DFT results

At the PET-MAD-S 1.6 (machine-learned potential) level, NbW2Mo2 (Fmmm) (+2% biaxial strain in the (100) plane) shows a volume per atom of 16.7 Å³/atom. According to LAK, PtPb2 (P31m) has a theoretical E_g of 0.00 eV. At the PET-OMat-S (machine-learned potential) level, cubic double perovskite La2MnCoO6 (Fm-3m) shows a compression modulus of 176 GPa. When unstrained CoSi (B20 cubic, P213) is measured, the highest zone-centre phonon is 423.4 cm⁻¹ (single crystal, 40 K, inelastic neutron scattering). According to PET-MAD-S 1.6 (machine-learned potential), B20 CoSi (P213) (-3% biaxial strain in the (001) plane) (remark: without LO-TO splitting) has a highest phonon wavenumber at q = 0 (without LO–TO splitting) of 481 cm⁻¹. According to DFT-LDA, Al3PAs2 (P3m1) has a conduction-band effective mass of 0.31 mₑ. At the r2SCAN meta-GGA level, WCoGe2Si2 (P4/mmm) (on the lattice of WMoGe2Si2) shows a density of states N(E) averaged over approximately E_F ± 0.2 eV of 0.313 states/eV per atom. At the optB88-vdW level, ZrSSe (P3m1) shows a theoretical minimum vertical band gap of 1.213 eV. Experiment gives unstrained Pt2Si (tetragonal, I4/mmm) a = 3.93, c = 5.91 Å. Experiment gives unstrained Pt2Si (α, ZrH2 type, I4/mmm) a density of 15.196 g/cm³ (at 34 at.% Si, X-ray density). According to DFT (PBE), α-diplatinum silicide (under uniaxial strain of +1% in the [001] direction) has a lattice parameter a of 3.957 Å, a c of 6.078 Å, a ρ of 14.60 g/cm³, an average nearest-neighbor distance of 2.494 Å, a d_min(Si–first shell) of 2.494 Å and a maximum first-shell bond length around silicon of 2.494 Å. At the mBJ level, TlSbO3 (R-3) shows a theoretical minimum vertical band gap of 3.277 eV. According to PET-OMat-S (machine-learned potential), Ta3FeS6 (P6_322) (under uniaxial strain of -0.5% in the [0001] direction) has a volume per atom of 16.6 Å³/atom. At the revPBE+D3 level, In4GeO8 (C2/m) (remark: doubtful) shows a direction-averaged hole mass m_h (harmonic mean) of 4.767 mₑ. According to DFT-LDA, YAu3 (Pm-3m) has a lowest zone-center optical phonon frequency (negative if imaginary) of 63.56 cm⁻¹. According to MACE-MPA-0 (machine-learned potential), Fe3MnNi2B6 (Amm2) (remark: without LO-TO splitting) has a highest phonon wavenumber at q = 0 (without LO–TO splitting) of 715 cm⁻¹. At the HSE03 level, a 2D sheet of W2MoS6 (ε_xx = +4.8%, other strain components zero, x ∥ shortest lattice vector) shows a theoretical E_g of 1.76 eV. At the r2SCAN+D3(BJ) level, BiSbTe3 (R3m) shows a theoretical minimum vertical band gap of 0.473 eV. According to DFT (PBEsol), Fe2Pt3Pd3 (P4mm) has a heat of formation of -0.13 eV/atom.